Computed values

According to r2SCAN+rVV10, Sr3ScBi3 (C2/m) has a mean Bader atomic volume of strontium of 23.7 Å^3, a mean Bader atomic volume of scandium of 14.1 Å^3 and a mean Bader atomic volume of bismuth of 61.9 Å^3.
At the DFT (r2SCAN) level, SrMg<sub>9</sub>Zn<sub>2</sub> (I4<sub>1</sub>/amd, tetragonal) shows a width of the hyperbolic frequency range of 0.00 eV and a mean imaginary part of the interband dielectric function from 800 to 2500 nm of 78.
According to r2SCAN+rVV10, C<sub>7</sub>H<sub>5</sub>BrO<sub>3</sub> (P-1, triclinic) has a volume per atom of 11 Å³/atom. In experiments on C7H5BrO3 (P-1), the volume is 11.36 Å³/atom (120 K, diffraction).
At the DFT (r2SCAN) level, Ni2Pd4Pt3 (C2/m) shows a volume per atom of 14 Å³/atom.
According to DFT (r2SCAN), VNi4Ru (Cmcm) has a CIE L* of 87, a color coordinate a* of -1, a b* of 2 and a C* (CIELAB color) of 2.
According to DFT (r2SCAN), Li<sub>5</sub>CoN<sub>2</sub>Br (P4/mmm, tetragonal) has an electron density-of-states effective mass of 1.9 m_e, a 300 K effective density of conduction-band states N<sub>C</sub> of 6.5e+19 cm^-3, an energy separation to the next conduction band of the same spin of 1.11 eV, an effective hole mass of 3.1 m_e, a hole density-of-states effective mass of 5.4 m_e and a N<sub>V</sub> (300 K) of 3.1e+20 cm^-3.
At the r2SCAN+rVV10 level, In<sub>4</sub>SbTe<sub>3</sub> (I4/mmm, tetragonal) shows a volume per atom of 29 Å³/atom.
At the DFT (r2SCAN) level, Mg<sub>6</sub>Pd<sub>5</sub>Sb (Immm, orthorhombic) shows a (ρλ)_max (worst transport axis) of 16.4 ×10⁻¹⁶ Ω m².